First-principles data

According to DFT-HSE06, PbMgMo$_3$O$_{12}$ (space group P2$_1$/c, #14) has a calculated lowest direct bandgap of 3.72 eV. According to DFT-r2SCAN, Cu$_3$As (space group I4/mmm, #139) has a rigidity modulus of 25 GPa and a modulus of elasticity of 71 GPa. According to DFT-r2SCAN, the (112) Ni$_4$Zn$_2$AlGe surface (space group P4/mmm, #123) (nonmagnetic calculation) has a γ$_{surf}$ of 1.4 J/m2. According to DFT-r2SCAN, Cs$_2$Zr$_9$C$_6$Bi$_2$Te$_2$ (space group R-3, #148) has a specific surface energy of the easiest face in its most favourable termination of 0.06 J/m2 and an electron work function for the energetically most favorable surface orientation and termination of 0.98 eV. At the evGW0 from r²SCAN level, calcite-type InBO$_3$ shows a smallest direct gap from eigenvalue self-consistent GW0 of 6.32 eV. According to DFT-r2SCAN, YCo$_{14}$Ni$_6$Al$_2$B$_6$ (space group R3m, #160) has a calculated energy band gap of 0.0 eV. According to the study of doping limits (r²SCAN+rVV10, against HSE06's band edges), Ga4Sb3As (space group P63mc) has a p-type Fermi level limit above E$_v$ of -1.02 eV and an n-type pinning energy below the CBM of -0.25 eV. At the the study of a defect in HSE06 (with r²SCAN's lattice and size correction) level, an oxygen monovacancy ($\mathrm{V_{O}}$) in Ba$_4$TiTe$_2$O$_{12}$ (space group R-3m, #166) shows an E$_C$ − E$_D$ (HSE06) of 2.41 eV and a HSE06-calculated depth of the deepest anion vacancy defect level, measured from the nearer of the VBM and CBM of 1.83 eV. At the DFT-HSE06 level, Cs$_6$Tl$_2$YTe$_4$F$_{23}$ (space group P-1, #2) shows a calculated energy band gap of 2.7 eV. At the DFT-r2SCAN level, SnGe$_3$O$_8$ (space group Immm, #71) shows a volumetric mass density of 6.42 g/cc, an energy relative to competing phases of 42 meV/atom and a cohesive energy per atom of 4.92 eV per atom. According to HSEsol, ZnV$_2$O$_6$ (space group C2/m, #12) has a net magnetization of 0.0 Bohr magnetons per atom. At the r²SCAN+rVV10 level, Zn$_2$Be$_2$SeS$_3$ (space group P2$_1$, #4) shows a volume per atom of 17 A^3/atom. At the DFT-r2SCAN level, Li$_3$TaO$_4$ (space group P2/c, #13) shows a volume per atom of 9 A^3/atom. In experiments on Li3TaO4 (C2/c), the volume is 9.43 Å³/atom (293 K, diffraction). According to DFT-r2SCAN, Ti2Ta2AlC3 (space group P63/mmc) has a volumetric mass density of 8.84 g/cc, a cohesive energy per atom of 7.29 eV per atom and a density of states at the Fermi level of 0.274 per eV per atom. According to DFT-HSE06, PdSc$_{15}$O$_{16}$(SeO$_3$)$_8$ (space group P1, #1) has a calculated energy band gap of 2.8 eV. At the r²SCAN+rVV10 level, Cs$_3$NaCd$_4$Te$_6$ (space group F222, #22) shows a volume per atom of 38 A^3/atom. At the r²SCAN+rVV10 level, the (12-30) La$_3$WO$_6$Cl$_3$ surface (space group P6$_3$/m, #176) shows a γ$_{surf}$ of 0.8 J/m2. At the DFT-r2SCAN level, Rb$_2$HgF$_4$ (space group Cmce, #64) shows an ε$_{elec}$ from r2SCAN of 2.39. At the DFT-r2SCAN level, InNb$_6$Te$_3$Se$_5$ (space group P-6, #174) shows a net magnetization of 0.0 Bohr magnetons per atom. At the r²SCAN+rVV10 level, Pb$_8$Tb$_{18}$RuI$_{18}$ (space group P-3m1, #164) (remark: 4f moments left out; the magnetic order is undecided) shows a net magnetization of 0.0 Bohr magnetons per atom. At the DFT-r2SCAN level, Ni$_3$Ge$_2$Si (space group Pmmn, #59) shows a rigidity modulus of 56 GPa and a modulus of elasticity of 150 GPa. According to DFT-r2SCAN, the (112) EuAl$_4$ surface (space group I4/mmm, #139) has a r2SCAN molecular adsorption energy of N$_2$ of -0.30 eV. At the optB86b-vdW level, BiO(NO3) (space group Ibca) shows a volumetric mass density of 6.31 g/cc and an energy relative to competing phases of -33 meV/atom. In the lab, BiO(NO3) (phase not stated) shows a density of 4.93 g/cm³ (298 K). At the DFT-r2SCAN level, the (110) surface of Ti3Fe3AlSb3 (space group Imm2) (no spin) shows a γ$_{surf}$ of 1.6 J/m2.